SnO2 (Ibam); r²SCAN; computed direct band gap 2.068 eV [measured: SnO2 (P42/mnm): band gap = 3.6 eV (n-type)]
SnGe₂Si₅ (P4̄2m), +2% [001] uniaxial strain, lateral dimensions fixed; r²SCAN0; computed direct band gap 1.468 eV
HgSiN₂ (I4̄2d), in the CdSiN₂ lattice; DD-RSH-CAM; computed direct band gap 2.840 eV
Al₅In₂As₄Sb₃ (R3m); r²SCAN; computed direct band gap 0.165 eV
In₄Cu₂SbPS₄ (C222); N12-SX; computed direct band gap 0.601 eV
InNaCs₂F₆ (Fm3̄m); revPBE0; computed direct band gap 8.509 eV
PbZrCaSrO₆ (R3), +0.8% [11̄00] uniaxial strain; HSEsol+SOC; computed direct band gap 4.023 eV
Al₂Se₅ (I4/m), -2% [100] uniaxial strain; GW (G₀W₀@HSE06); computed direct band gap 2.929 eV
H₂HgNCl (Pmma); GW (G₀W₀@HSE06); computed direct band gap 5.257 eV
Sr₄GeTeI₂ (P2/m), +3% [100] uniaxial strain, lateral dimensions fixed; HISS; computed direct band gap 0.818 eV; E_strained − E_unstrained 4.842 meV atom⁻¹; applied uniaxial stress (σ > 0 for tension) 1.296 GPa
Na3TeF (Pm-3m), +2.4% uniaxial strain along [111]; LDA; computed direct band gap 2.169 eV
CF₅NS₂ (P1̄), at 1 GPa; HSE06+D3(BJ); computed direct band gap 4.696 eV
BiAgSrBa (F4̄3m); GW (G₀W₀@r²SCAN); computed direct band gap 0.812 eV
CuInSe₂ (copper indium diselenide) (P4̄m2); HSE; computed direct band gap 0.693 eV [measured: CuInSe2 (chalcopyrite, I-42d): band gap = 0.99 eV]
BaSr₄S₅ (I4/mmm); HSE; computed direct band gap 3.330 eV; reciprocal of the direction-averaged inverse hole effective mass 0.544 m_0; Voigt–Reuss–Hill shear modulus 31.86 GPa; E_VRH 78.70 GPa; second-order elastic constant C11 89.54 GPa; second-order elastic constant C12 39.45 GPa
Cu2GaBS4 (I-4), +4.5% uniaxial strain along [100], other dimensions held; rev-vdW-DF2; computed direct band gap 1.427 eV
Al₂NP (Pmc2₁), -3% (010) biaxial strain; ωB97X; computed direct band gap 6.277 eV
Zn₄MgS₃Te₂ (Imm2), -2% [100] uniaxial strain; BLYP; computed direct band gap 1.068 eV
Zn₂CdS₂Te (Imm2), in the MgZn₂S₂Te lattice; HSE; computed direct band gap 1.729 eV
Tl₂CaI₄ (C2/m); evGW0@PBEsol; computed direct band gap 4.095 eV
AsPO2F6 (P-1), at 2 GPa; PBE0-1/3; computed direct band gap 9.051 eV
anticotunnite lithium sulfide, -1.5% (100) biaxial strain; HSE; computed direct band gap 5.149 eV
Cu₂CaSiSe₄ (I4̄2m), in the CaCu₂SiS₄ lattice; HSEsol; computed direct band gap 2.323 eV
Bi₂O₂S (bismuth oxysulfide) (Pnnm), +1% [001] uniaxial strain; RS-DDH; computed direct band gap 1.926 eV
PbAg₂S₃ (Cmc2₁); AM05 (remark: doubtful: the gap is so narrow that the bands may be crossed or inverted); computed direct band gap 0.059 eV
HgMg₂I₄ (R3̄m); HSE; computed direct band gap 3.752 eV
In₂Ag₂SeS₃ (C2), +1.5% (001) biaxial strain; HSE12; computed direct band gap 1.710 eV; E_strained − E_unstrained 2.298 meV atom⁻¹; mean in-plane stress σ_∥ (positive = tensile) 0.962 GPa
CoAsO₄ (C2/m), +2.4% (100) biaxial strain; HISS; computed direct band gap 5.157 eV
Sn₂ZnMgAs₄ (Pc); M06-SX; computed direct band gap 1.165 eV
Au₄Rb₆BrCl (I4/mmm); DD-RSH-CAM; computed direct band gap 2.019 eV
CuSrSeF (P4/nmm); WC; computed direct band gap 1.062 eV [measured: CuSrSeF (P4/nmm): band gap = 2.8 eV (film, UV-vis-NIR optical transmission)]
KCaBiI6 (P312); WC; computed direct band gap 2.705 eV